GGA-PBE gives AlIn3O6 (R3, #146) a me* of 0.19 mₑ.
GGA-PBE predicts that EuCo2Al9 (P6/mmm) has an average volume per atom of 17.4 Å³ per atom. As measured, EuCo2Al9 (P6/mmm) has a volume of 17.40 Å³/atom (293 K, diffraction).
PW91 gives AuNi3Sn4 (P2/m, #10) a formation energy from the elements of -0.12 eV/atom.
MACE-MPA-0 (machine-learned potential) predicts that Al4Ge (R-3m, #166) has an elastic stiffness constant C44 of 17.08 GPa.
r2SCAN+D4 predicts that willemite-II Si3N4 (I-43d, #220) (shear strain of +3.38% between the [001] and [110] directions) (remark: doubtful) has a hole effective mass (harmonic mean over directions) of 1.231 mₑ.
GGA-PBE predicts that a sheet of TiSTe (+2% biaxial strain in its plane) has an average nearest-neighbour interatomic distance of 2.554 Å, a thickness d from the bottommost to the topmost atom of 3.042 Å, a minimum first-shell coordination distance d_min of Ti of 2.417 Å and a distance from titanium to the furthest atom in its first coordination sphere of 2.417 Å.
HSE06@PBE gives a sheet of W2MoS3Se3 (-1.2% uniaxial strain in its plane, at right angles to a shortest lattice vector) a calculated min. direct gap of 2.385 eV.
MACE-MPA-0 (machine-learned potential) gives Ga2Al2AsSb3 (Pm, #6) a formation energy from the elements of -0.21 eV/atom.